compound & symmetry & case & experiment & functional & remark & result \\
\hline
Ag1 Al1 Br3 Cl1 & No. 1 & - & - & MS2 & - & mean electron mass 0.42 m_e \\
As2 Ba2 Hg1 & No. 36 & - & - & M08-SO & - & computed band gap 1.7 eV \\
Cd2 Mg1 Se2 Te1 & No. 156 & - & - & HSEsol & - & computed smallest direct gap 1.486 eV; median energy of the optical transitions 5.692 eV \\
Br6 In2 Rb1 Y1 & No. 146 & +0.8% (10$\bar{1}$0) biaxial strain & - & optB88-vdW & - & computed band gap 3.3 eV \\
Hf1 Mn2 Ta1 & No. 123 & - & - & PET-OMat-S (machine-learned potential) & - & volume 15 Å³/atom \\
C$_{12}$H$_{8}$O$_{4}$S$_{4}$ & No. 20 & -1.2% (001) biaxial strain & C12H8O4S4 (C2221): a = 3.999, b = 29.96, c = 10.493 Å (293 K, diffraction, on the paper's own axes) & r2SCAN+D3(BJ) & - & lattice constant a 3.889 Å; lattice constant b 29.41 Å; lattice constant c 10.32 Å; density 1.938 g/cm³; mean distance to the nearest neighbour 1.261 Å; shortest distance from O to its first shell of neighbours 0.974 Å \\
Cu1 Pd2 Sn1 & No. 123 & - & - & DFT-PBEsol & - & bulk modulus 166 GPa \\
Co2NiCu & P21/m & - & - & BEEF-vdW & - & density of states within about 0.2 eV of the Fermi level 1.028 states/eV per atom; spin polarisation near the Fermi level -69.91 %; largest spin moment on one atom 1.635 μB \\
Cu3 Ni4 W1 & No. 139 & - & - & DFT (r2SCAN) & - & computed band gap 0.0 eV \\
B2 Ga3 Sb5 & No. 119 & in the Al$_{3}$B$_{2}$Sb$_{5}$ lattice & - & hybrid DFT (HSE06) & - & computed band gap 0.6 eV \\
Ag2 F6 Tc1 & No. 164 & - & - & PET-MAD-S 1.6 (machine-learned potential) & - & shear modulus (Hill average) 5.64 GPa; Young's modulus (Hill average) 16.41 GPa; elastic constant C11 88.19 GPa; elastic constant C12 58.15 GPa; elastic constant C13 46.40 GPa; elastic constant C33 68.61 GPa \\
C2 W1 Zr2 & No. 127 & - & - & DFT (r2SCAN) & - & density of states within about 0.2 eV of the Fermi level 0.233 states/eV per atom \\
Mo1 S6 Ti1 W1 & No. 156 & - & - & r2SCAN+rVV10 & - & energy of formation -1.2 eV/atom \\
W2SSe2Te & P3m1 & - & - & SevenNet-0+D3(BJ) (machine-learned potential) & - & volume 20 Å³/atom \\
Se1 Zn1 & No. 136 & +0.75% (100) biaxial strain & unstrained Se1 Zn1 (F-43m): band gap = 2.58 eV (298 K) & DD-RSH-CAM & - & computed band gap 2.9 eV \\
W2 Zr5 & No. 166 & - & - & DFT (r2SCAN) & doubtful: the cells may differ in a second way, such as a distortion that only some of them made, so their differences needn't come from the stated change & bulk modulus 115 GPa \\
Al6 Cu1 Pt1 Ru1 & No. 99 & - & - & HSE12s & - & density of states within about 0.2 eV of the Fermi level 0.297 states/eV per atom \\
CsKTi2O12I2 & C2 & +2.4% biaxial strain in the (001) plane, other dimensions held & - & DFT-PBEsol & - & energy relative to the unstrained cell 6.240 meV/atom; mean in-plane stress, positive in tension 2.628 GPa \\
Pd1 Si2 Zr2 & No. 71 & at 6 GPa & - & DFT (r2SCAN) & - & density of states within about 0.2 eV of the Fermi level 0.548 states/eV per atom \\
Ru2CuAl3 & P4/mmm & - & - & DFT-PBEsol & - & bulk modulus 183 GPa \\
ScHf2In3 & Cmmm & - & - & PET-MAD-S 1.6 (machine-learned potential) & - & energy of formation -0.3 eV/atom \\
La2 Ni3 Sb4 Zn1 & No. 115 & - & - & hybrid DFT (HSE06) & doubtful: it includes the strain energy of another functional's geometry & energy of formation -0.8 eV/atom \\
Ta2W3Mo2 & R-3m & -2% biaxial strain in the (0001) plane & - & PBEsol+DMFT & - & largest lasting moment of a d shell in the paramagnet 0.000 μB; largest instantaneous moment of a d shell 1.707 μB; mass enhancement of the quasiparticles 1.019 \\
Ga3 Lu1 & No. 221 & - & band gap = 0 eV (a metal, no gap) & DFT-PBEsol & - & computed band gap 0.0 eV \\
Sr2ZrNbO6 & Fm-3m & - & - & DFT (r2SCAN) & - & energy of formation -3.3 eV/atom \\
Ba1 Cd1 Se1 Te1 & No. 160 & - & - & DFT (r2SCAN) & - & volume 32 Å³/atom \\
Ca1 Ge1 O7 Si1 Zr1 & No. 1 & -0.8% (001) biaxial strain & - & hybrid DFT (HSE06) & - & volume 13 Å³/atom \\
B2 Ga2 P3 Sb1 & No. 160 & +4.5% (0001) biaxial strain & - & hybrid DFT (HSE06) & - & lattice constant a 3.822 Å; lattice constant c 35.72 Å; density 4.144 g/cm³; mean distance to the nearest neighbour 2.148 Å; shortest distance from Ga to its first shell of neighbours 2.352 Å; longest distance from Ga to its first shell of neighbours 2.357 Å \\
PbMg2Zn2SeTe4 & Cm & - & - & DFT-PBEsol & - & energy of formation -0.6 eV/atom \\
Al5 Cu3 Ni1 Rh1 & No. 99 & +1% (100) biaxial strain & - & DFT (r2SCAN) & doubtful & energy relative to the unstrained cell 1.193 meV/atom \\
Sm2Ir3PdSi4 & P-4m2 & - & - & HSEsol & - & computed band gap 0.0 eV \\
O6 Pb2 Sc1 Ta1 & No. 87 & - & - & optB88-vdW & - & computed band gap 2.4 eV \\